{"compound": "hexagonal Sc3In", "measured": "ordered moment = 0.066 μB (for Sc, magnetisation)", "method": "r²SCANh", "spin magnetic moment of Sc [μB]": 0.47}